Q: What does LDA+U give for Ti4GaC2O (space group P-6m2)?
A: The cell volume per atom is 12 Å³ per atom.

Task: estimate the PET-OMat-S (machine-learned potential) result for Lu₂Co₂O₃Se₂ (space group No. 139) (remark: not the ground state).
Answer: cell volume per atom 16 Å³ per atom

Q: What does PET-OMAD-S (machine-learned potential) give for Mg₂Cd₂S₃Se (space group No. 160)?
A: The cell volume per atom is 24 Å³ per atom.

Task: estimate the DFT-PBEsol result for SrCaS2O8 (space group R-3) (+0.8% uniaxial strain along [0001]).
Answer: cell volume per atom 13 Å³ per atom

Task: estimate the hybrid DFT (HSE06) result for Li₂InGaSe₂Te₂ (space group No. 1).
Answer: cell volume per atom 28 Å³ per atom

Q: What does PBE+U give for Na4Cr2O5 (space group Fddd)?
A: The cell volume per atom is 13 Å³ per atom.

Task: estimate the DFT-PBEsol result for Sn₄Pb₂STe₅ (space group No. 156) (+1.5% [11-20] uniaxial strain).
Answer: cell volume per atom 31 Å³ per atom

Task: estimate the DFT-PBEsol result for LaPdGeN (space group No. 129).
Answer: cell volume per atom 17 Å³ per atom

Q: What does DFT (r2SCAN) give for CuH (space group Fm-3m)?
A: The cell volume per atom is 7 Å³ per atom.
Experimentally, CuH (P63mc) has a volume of 8.36 Å³/atom (diffraction).

Task: estimate the DFT-PBEsol result for Cs₄Na₂SbP (space group No. 187).
Answer: cell volume per atom 40 Å³ per atom

Task: estimate the PET-OMat-S (machine-learned potential) result for triiron tetraselenide (space group No. 12) (-2% [100] uniaxial strain).
Answer: cell volume per atom 16 Å³ per atom
As measured, unstrained Fe3Se4 (C2/m) has a volume of 17.70 Å³/atom (diffraction).

Task: estimate the PET-OMat-S (machine-learned potential) result for NbMo₂Pt₂Ga₆ (space group No. 8).
Answer: cell volume per atom 16 Å³ per atom

Task: estimate the DFT-PBEsol result for Zr₈Ni (space group No. 139).
Answer: cell volume per atom 21 Å³ per atom

Task: estimate the r2SCAN+D3(BJ) result for Sb3Te4 (space group R-3m) (at 4.5 GPa).
Answer: cell volume per atom 29 Å³ per atom

Q: What does HSE06+D3 give for Al₂Te₂ClBr (space group No. 8)?
A: The cell volume per atom is 34 Å³ per atom.

Q: What does DFT-PBEsol give for Fe₄Ir₂GaSn (space group No. 115)?
A: The cell volume per atom is 13 Å³ per atom.

Task: estimate the PET-OMAD-S (machine-learned potential) result for Pd₅Cu (space group No. 65).
Answer: cell volume per atom 14 Å³ per atom

Task: estimate the DFT-PBEsol result for NbNi₂Al₈ (space group No. 71) (biaxial ε∥ = +4.5%, (100) plane).
Answer: cell volume per atom 15 Å³ per atom

Task: estimate the DFT (r2SCAN) result for thortveitite-type Sc2Ge2O7 (space group C2/m) (at 3 GPa).
Answer: cell volume per atom 12 Å³ per atom

Q: What does DFT (r2SCAN) give for CuAl₈ (space group No. 139) (biaxial ε∥ = +1%, (001) plane)?
A: The cell volume per atom is 16 Å³ per atom.

Task: estimate the PET-OMat-S (machine-learned potential) result for Pb₄SrTe₅ (space group No. 166) (biaxial ε∥ = -0.8%, (0001) plane).
Answer: cell volume per atom 36 Å³ per atom

Task: estimate the MACE-MPA-0 (machine-learned potential) result for Sc₂In₂AlN₅ (space group No. 160) (R3m ordering, 12% unlike pairs).
Answer: cell volume per atom 11 Å³ per atom

Q: What does GFN1-xTB (tight binding) give for NbTiMoS₆ (space group No. 156) (remark: doubtful: it relaxed to a cell whose proportions differ from the given one's by over 8%)?
A: The cell volume per atom is 17 Å³ per atom.

Q: What does mBEEF give for GdSc₂ZnN (space group No. 123)?
A: The cell volume per atom is 19 Å³ per atom.